{"formula": "wurtzite SZn", "sg": "P63mc, no. 186", "case": "uniaxially strained by +1% along [0001]", "measured": "unstrained SZn (P63mc): volume 19.81 Å³/atom (diffraction)", "xc": "Stillinger-Weber (force field)", "volume [Å³/atom]": 19.8}
{"formula": "rock-salt ScN", "sg": "Fm-3m", "case": "-1% uniaxial strain along [001]", "measured": "unstrained ScN (Fm-3m): volume 10.94 Å³/atom (diffraction)", "xc": "r2SCAN meta-GGA", "volume [Å³/atom]": 11.3}